Simulation summary

PtAgCu3 (R3m), (11-20) slab, film thickness 4.1 Å by DFT-r2SCAN => WF 4.61 eV
TaNb2Ru9 (P-3m1), (0001) slab, film thickness 20.0 Å by PW91 => WF 4.42 eV
WTe2 (Pmn2_1), two-dimensional structure, 1L by DFT (LDA) => WF 4.74 eV; vs experiment: WTe2 (Pmn21): work function = 4.9 eV ((001) face, laser ARPES)
IrPtSi2 (P2_1/m), (010) slab, film thickness 7.1 Å by DFT-PBEsol => WF 4.95 eV
B2 CoAl, (110) slab, film thickness 6.0 Å by DFT-PBEsol => WF 4.88 eV
VW3Si8 (Immm), (010) slab, film thickness 3.9 Å by r²SCAN+rVV10 => WF 4.57 eV
GeSb2Te4 (R3m), two-dimensional structure, 2-layer-thick film by rVV10 (remark: doubtful) => WF 4.39 eV
ordered Hf0.6Zr0.4N (Immm), (010) slab, film thickness 4.5 Å by DFT-r2SCAN => WF 2.72 eV
ordered BiSbSe0.5Te2.5, Cd on the Sb site (next to 1 Se and 5 Te) in a sheet, site fraction 1/4 by DFT-PBE (remark: doubtful) => WF 5.02 eV
FeB-type ZrSi, (100) slab, film thickness 10.4 Å by DFT-PBEsol => WF 2.73 eV
marcasite-type NiSb2, (010) slab, film thickness 12.7 Å by DFT-r2SCAN => WF 4.64 eV
ordered W0.5Mo0.5SeTe (Pmn2_1), two-dimensional structure, 1L by PBE+D3(BJ) (remark: doubtful) => WF 4.34 eV